DFT results

diamond cubic Si
functional: r2SCAN meta-GGA
incompressibility: 97 GPa
measured: bulk modulus 98.8 GPa (isothermal)

LaSi2NbO8 (#119)
functional: DFT-LDA
incompressibility: 201 GPa

PtAgCu2 (110) surface (#25), 8.8 Å thin film
functional: DFT-LDA
calculated band gap: 0.00 eV

Ta3CN2 (Amm2)
functional: DFT (PBE)
volume per atom: 11.8 A^3/atom

HfZr4C2N3 (#8), substitutional B on the C site (next to 3 Hf and 3 Zr), on 1 of 6 sublattice sites
functional: DFT (PBE)
DOS within ~0.4 eV of EF: 0.264 states/eV per atom

BaZn2Sn2 (100) surface (#129), 7.1 Å thin film
functional: DFT (PBEsol)
surface formation energy: 0.70 J m-2

rutile HfO2 (P42/mnm), (001) surface, 11.2 Å film
functional: DFT-LDA
valence band maximum below the vacuum level: 5.80 eV

AlNbO4 (#30), neutral antisite Nb on the Al sublattice, 48-atom simulation cell
functional: DFT (PBEsol)
average outward displacement of the defect's nearest neighbors: 0.086 Å
maximum host-atom displacement: 0.155 Å

ferroelectric NaNO2
functional: r2SCAN meta-GGA
volume per atom: 12.8 A^3/atom
measured: volume 13.83 Å³/atom (diffraction)

NiCuAl (#156), neutral antisite Al on the Ni sublattice, 27-atom supercell, elemental reference states
functional: PET-OMat-S (machine-learned potential)
E_form: -0.50 eV

SnGeSe4, sheet
functional: PW91
conduction band minimum below the vacuum level: 5.51 eV

Ni3Au2Cd3 (#47), neutral Cd vacancy (next to 4 Au, 4 Cd and 4 Ni), 32-atom supercell, elemental reference states
functional: MACE-MPA-0 (machine-learned potential)
E_form: 0.57 eV